Computed values

- cesium hexachloroplumbate(IV) (Cs2PbCl6) in Fm-3m: r2SCAN+rVV10 average volume per atom 30.9 Å³ per atom; vs lab value: volume 31.38 Å³/atom (diffraction)
- Rb2HgO2 in I4/mmm: HSE06 average volume per atom 25.0 Å³ per atom; vs lab value: volume 24.20 Å³/atom (diffraction)
- Os2Au3GaAl2 in P4/mmm: GGA-PBEsol average volume per atom 14.9 Å³ per atom
- hexagonal gallium(II) sulfide: r2SCAN+rVV10 average volume per atom 21.6 Å³ per atom; vs lab value: volume 21.57 Å³/atom (diffraction)
- BaIrIn2Pb2 in Pmma: r²SCAN average volume per atom 27.7 Å³ per atom
- Mg3NF3 in Pm-3m: r2SCAN+rVV10 average volume per atom 10.5 Å³ per atom; vs lab value: volume 10.71 Å³/atom (diffraction)
- RuGaAl in I4mm: r²SCAN average volume per atom 13.8 Å³ per atom
- KLiBeF4 in I-4: r2SCAN+rVV10 average volume per atom 14.6 Å³ per atom